First-principles data

Hf2TiRu [No. 123], -1.5% (001) biaxial strain; rVV10; calculated band gap 0.00 eV
Hf2Ti4NiSb [Pm], -1.6% biaxial strain in the (100) plane; hybrid DFT (HSE06); volume 17.2 Å³ per atom
Nb2SnO6 [C2/c]; hybrid DFT (HSE06); calculated band gap 2.51 eV [experiment: band gap = 2.4 eV]
Ag2CuSn9 [No. 12], fixed Ag2CuIn9 cell; DFT-PBEsol; mean distance to the nearest neighbour 2.812 Å; mean distance from the Sn site to its first shell of neighbours 3.184 Å
Si2CGe [No. 35], under uniaxial strain of +1% in the [001] direction; DFT (LDA); density of states within about 0.4 eV of the Fermi level 0.058 states/eV per atom
P2-NaCoO2 [No. 194]; hybrid DFT (HSE06); calculated smallest direct gap 4.156 eV
HfPSe [Immm]; vdW-DF2; density of states within about 0.2 eV of the Fermi level 0.161 states/eV per atom
Heusler FeCo2In; DFT-PBEsol; net magnetic moment 1.27 μB per atom
CaCoF5 [No. 12], -3% (001) biaxial strain; DFT-PBEsol; net magnetic moment 0.00 μB per atom
HfNi2Al5 [I4/mmm], -4.5% biaxial strain in the (001) plane, other dimensions held; HSE12s; density of states within about 0.2 eV of the Fermi level 0.193 states/eV per atom
Y4Ir7Pb6 [No. 229]; DFT (r2SCAN); bulk modulus 139 GPa
La3Co2N6 [No. 139]; PET-OMat-S (machine-learned potential) (remark: without LO-TO splitting); highest zone-center phonon frequency 637 cm⁻¹
Hf2RuPdP2 [Ama2]; DFT (LDA) (remark: doubtful: it includes the strain energy of another functional's geometry); energy relative to the I-42d order 5.256 meV/atom
MgMnCl4 [No. 10]; DFT (r2SCAN) (remark: doubtful: it includes the strain energy of another functional's geometry); formation energy -1.88 eV per atom
Sn2NiF6 [No. 147], in the ferromagnetic phase; hybrid DFT (HSE06); hole mass (harmonic mean over directions) 3.861 m_e; largest spin moment on one atom 1.794 μB
AuMnS2 [No. 13]; DFT-PBEsol; net magnetic moment 0.50 μB per atom